Simulation summary

Formula; Space group; System; Method; Remark; Result; experiment
MoO3-II; P21/m; -0.75% uniaxial strain along [001]; HISS+SOC; -; theoretical smallest direct gap 4.950 eV; MoO3 (orthorhombic alpha-MoO3, Pnma): smallest direct gap 3.2 eV (nanostructure, diffuse reflectance spectroscopy)
Ge2BiSbS5; Cm; -; mBJ; -; theoretical smallest direct gap 0.696 eV; -
Ag2NaRbSe2; P-3m1, no. 164; -; TPSSh; -; theoretical smallest direct gap 0.753 eV; -
AgAuCl4 (silver tetrachloroaurate); C2/c, no. 15; +1% biaxial strain in the (001) plane; r2SCAN+D3(BJ); -; theoretical smallest direct gap 0.779 eV; -
InGa3Al2N6; P3m1; -; M05-2X; -; theoretical smallest direct gap 5.434 eV; -
RbH (rubidium hydride); Pm-3m, no. 221; -; HSE; -; theoretical smallest direct gap 4.271 eV; RbH (Fm-3m): optical gap 4.91 eV (at an unstated temperature, by optical transmission)
ordered Sr0.5Ca0.5O; I41/amd, no. 141; -1.5% uniaxial strain along [110]; HSEsol; -; theoretical smallest direct gap 4.904 eV; -
ScGaAl2N4; P3m1; -0.5% uniaxial strain along [0001]; r2SCAN0; -; theoretical smallest direct gap 5.360 eV; -
layered hexagonal MgMoN2; -; +2.25% shear strain between [0001] and [11-20]; HSE; -; theoretical smallest direct gap 2.405 eV; -
GaB2N2P; I-4m2; -0.5% biaxial strain in the (110) plane; optB88-vdW; -; theoretical smallest direct gap 1.158 eV; -
Ga5As3Se3; Pmm2; -; HSE; -; theoretical smallest direct gap 1.455 eV; Ga2.5As1.5Se1.5 (alloy, sphalerite, F-43m): band gap 1.6 eV (conductivity and Hall vs temperature)
CdZn3S3Se; R3m; +3% shear strain between [0001] and [11-20]; B3PW91; -; theoretical smallest direct gap 2.636 eV; -
stannite CZTSe; -; -2.4% uniaxial strain along [110], other dimensions held; HISS; -; "theoretical smallest direct gap 1.208 eV; energy relative to the unstrained cell 5.146 meV/atom; uniaxial stress, positive in tension -2.972 GPa"; unstrained Cu2ZnSnSe4 (I-4): band gap 1.0 eV (direct)
ordered Cd0.6Zn0.4Te; R3m, no. 160; +3% uniaxial strain along [11-20], other dimensions held; HSE; -; "theoretical smallest direct gap 1.450 eV; energy relative to the unstrained cell 5.955 meV/atom; uniaxial stress, positive in tension 1.896 GPa"; Cd0.6Zn0.4Te (alloy, F-43m): band gap 1.84 eV (film, 4.5 K, exciton photoluminescence plus binding energy)
Cu2InGaSe2Te2; C2; -; B3PW91; -; theoretical smallest direct gap 1.204 eV; -
CaCu2Se4Si; I-42m, no. 121; on the lattice of CaCu2SiS4; GW (G0W0@HSE06); doubtful: the k-mesh, or the interpolation on it, may be too coarse; theoretical smallest direct gap 2.276 eV; -